Calculated properties

Crystal; Space group; System; measured; Functional; Result
Sn3PtSe8; #12; +0.5% isotropic strain within the (001) plane; -; rev-vdW-DF2; "a 11.83 Å; length of lattice vector b 7.707 Å; c 6.633 Å; mass density 6.496 g/cc; ⟨dNN⟩ 2.620 Å; smallest first-neighbour distance of platinum 2.539 Å"
Au3Cu5Sb8; #164; -1% isotropic strain within the (0001) plane; -; r²SCAN; "a 4.236 Å; c 21.30 Å; mass density 9.445 g/cc; ⟨dNN⟩ 2.685 Å; smallest first-neighbour distance of gold 2.707 Å; longest Au–neighbour distance in the first coordination sphere 2.868 Å"
HZO; #115; uniaxial [001] strain of +0.8%; -; PBE; "a 3.603 Å; c 5.297 Å; mass density 8.060 g/cc; ⟨dNN⟩ 2.069 Å; smallest first-neighbour distance of hafnium 2.063 Å; longest Hf–neighbour distance in the first coordination sphere 2.063 Å"
Ru3Ni2; P-3m1; -; -; PBE; "a 3.991 Å; c 5.007 Å; mass density 10.11 g/cc; ⟨dNN⟩ 2.409 Å"
SnZnS2; #99; at p = 2 GPa; -; PBE+D3(BJ); "a 4.751 Å; c 11.23 Å; mass density 4.877 g/cc; ⟨dNN⟩ 2.512 Å; ⟨dNN⟩ (S site, 4-fold coordination) 2.544 Å"
HfGeTi2O8; #89; -; -; PBE; "a 5.000 Å; c 4.871 Å; mass density 6.475 g/cc; ⟨dNN⟩ 1.931 Å"
LiTi2Fe6O13; #1; -; -; PBE+U; "a 6.546 Å; length of lattice vector b 6.554 Å; c 6.608 Å"
Sr2NbTiO6; #123; at p = 2 GPa; -; PBEsol; "a 3.950 Å; c 7.888 Å; mass density 5.560 g/cc; ⟨dNN⟩ 2.116 Å; smallest first-neighbour distance of titanium 1.958 Å; longest Ti–neighbour distance in the first coordination sphere 1.975 Å"
BaFe2B2O7; Cmcm; -; -; PBE+U; "a 12.16 Å; length of lattice vector b 8.740 Å; c 5.926 Å"
ScIn3N4; Cm; +1.6% biaxial strain in the (001) plane; -; PBEsol; "a 13.00 Å; length of lattice vector b 3.589 Å; c 6.044 Å; mass density 6.007 g/cc; ⟨dNN⟩ 2.136 Å; smallest first-neighbour distance of scandium 2.108 Å"
aluminum nitride; #216; uniaxial [111] strain of +0.8%; "unstrained AlN (phase not stated): density = 3.26 g/cm³ (298 K, hexagonal); unstrained AlN (zincblende, F-43m): a = 4.38 Å"; PBEsol; "a 4.386 Å; mass density 3.228 g/cc; ⟨dNN⟩ 1.897 Å; smallest first-neighbour distance of nitrogen 1.897 Å; longest N–neighbour distance in the first coordination sphere 1.904 Å; average transverse strain -0.121 %"
Ta3VO10; #6; -; -; PBEsol; "a 3.885 Å; length of lattice vector b 3.783 Å; c 12.69 Å; mass density 6.712 g/cc; ⟨dNN⟩ 1.847 Å; angle between the a and c axes of the conventional cell 90.14 °"
MoReS2Te2; #6; at p = 8 GPa; -; PBE+D3(BJ); "a 5.621 Å; length of lattice vector b 3.172 Å; c 12.55 Å; mass density 8.952 g/cc; ⟨dNN⟩ 2.468 Å; smallest first-neighbour distance of rhenium 2.342 Å"
xanthoconite silver thioarsenite; -; uniaxial [001] strain of -3%; "Ag3AsS3 (C2/c): a = 12, b = 6.26, c = 17.08 Å (structure determination, on the paper's own axes); unstrained Ag3AsS3 (xanthoconite, C2/c): density = 5.54 g/cm³"; r²SCAN; "a 12.04 Å; length of lattice vector b 6.444 Å; c 16.45 Å; mass density 5.446 g/cc; ⟨dNN⟩ 2.360 Å; smallest first-neighbour distance of silver 2.457 Å"
GeSi3O8; P3; -; -; r²SCAN; "a 5.065 Å; c 8.725 Å; mass density 2.440 g/cc; ⟨dNN⟩ 1.618 Å"
Ca2TiPtO6; C2/m; +1% biaxial strain in the (010) plane; -; PBEsol; "a 9.985 Å; length of lattice vector b 3.043 Å; c 7.422 Å; mass density 6.174 g/cc; ⟨dNN⟩ 2.056 Å; smallest first-neighbour distance of titanium 1.943 Å"
Al2CS; #160; -1% isotropic strain within the (0001) plane; -; PBE; "a 3.421 Å; c 18.31 Å; mass density 2.632 g/cc; ⟨dNN⟩ 2.036 Å; smallest first-neighbour distance of carbon 1.913 Å; longest C–neighbour distance in the first coordination sphere 2.008 Å"
MgCd3Zn3O7; #8; -; -; PBE; "a 14.88 Å; length of lattice vector b 3.400 Å; c 8.404 Å; mass density 5.619 g/cc; ⟨dNN⟩ 2.058 Å; angle between the a and c axes of the conventional cell 111.5 °"
rock-salt zirconium nitride; -; -; a = 4.577 Å (fcc), density = 7.32 g/cm³ (theoretical density); PBE; "a 4.601 Å; mass density 7.178 g/cc; ⟨dNN⟩ 2.300 Å"
SiGeO4; P21; -; -; PBE; "a 5.040 Å; length of lattice vector b 8.534 Å; c 5.150 Å; mass density 2.831 g/cc; ⟨dNN⟩ 1.647 Å; angle between the a and c axes of the conventional cell 119.3 °"
Bi4NO4I; C2/m; -; -; PBEsol; "a 12.07 Å; length of lattice vector b 3.634 Å; c 8.601 Å; mass density 9.356 g/cc; ⟨dNN⟩ 2.331 Å; angle between the a and c axes of the conventional cell 101.7 °"
AuBiH4; #65; at p = 2 GPa; -; rev-vdW-DF2; "a 6.566 Å; length of lattice vector b 7.272 Å; c 3.151 Å; mass density 9.052 g/cc; ⟨dNN⟩ 1.865 Å; smallest first-neighbour distance of gold 1.720 Å"
Pd3Co5Si8; Cm; +2% uniaxial strain along [100]; -; PBE; "a 12.17 Å; length of lattice vector b 6.469 Å; c 5.310 Å; mass density 6.664 g/cc; ⟨dNN⟩ 2.310 Å; smallest first-neighbour distance of silicon 2.248 Å"
TiPtSi2; Pmn21; -; -; PBE; "a 4.044 Å; length of lattice vector b 5.657 Å; c 5.110 Å; mass density 8.497 g/cc; ⟨dNN⟩ 2.563 Å; smallest first-neighbour distance of titanium 2.629 Å"
HoMn6Sn4Ge2; #191; -; -; PBE; "a 5.341 Å; c 8.707 Å"
Ge5SiN8; #166; -1.5% isotropic strain within the (0001) plane; -; PBE; "a 5.729 Å; c 14.29 Å; mass density 6.171 g/cc; ⟨dNN⟩ 1.908 Å; smallest first-neighbour distance of nitrogen 1.889 Å; longest N–neighbour distance in the first coordination sphere 1.996 Å"
GaAl7N8; Cm; at 7.5 GPa; -; PBEsol; "a 11.25 Å; length of lattice vector b 3.088 Å; c 10.69 Å; mass density 3.767 g/cc; ⟨dNN⟩ 1.872 Å; smallest first-neighbour distance of aluminum 1.862 Å"
niobium phosphide; #109; -; a = 3.334, c = 11.378 Å (β, NbAs type), density = 6.5 g/cm³ (tetragonal, 298 K); r²SCAN; "a 3.337 Å; c 11.45 Å; mass density 6.454 g/cc; ⟨dNN⟩ 2.538 Å"
In5GaSb6; #6; uniaxial [010] strain of +2.4%; -; PBEsol; "a 7.810 Å; length of lattice vector b 4.694 Å; c 11.12 Å; mass density 5.597 g/cc; ⟨dNN⟩ 2.771 Å; smallest first-neighbour distance of indium 2.803 Å"
C54 titanium disilicide; #70; -2.4% isotropic strain within the (010) plane; "TiSi2 (Fddd): a = 4.8, b = 8.27, c = 8.55 Å (quoted from Rosenkranz and Frommeyer, on the paper's own axes); unstrained TiSi2 (C54, Fddd): density = 4.02 g/cm³"; PBE; "a 4.691 Å; length of lattice vector b 8.302 Å; c 8.352 Å; mass density 4.250 g/cc; ⟨dNN⟩ 2.486 Å; smallest first-neighbour distance of titanium 2.500 Å"
LuSc3Ga2Al2O12; #146; uniaxial [0001] strain of -1.2%; -; PBE; "a 5.213 Å; c 27.02 Å; mass density 5.446 g/cc; ⟨dNN⟩ 1.959 Å; smallest first-neighbour distance of aluminum 1.873 Å; longest Al–neighbour distance in the first coordination sphere 2.001 Å"
In4Te2SeS; -; sheet; -; LDA; "a 4.050 Å; length of lattice vector b 6.966 Å; ⟨dNN⟩ 2.617 Å; thickness between the outermost atoms 5.683 Å"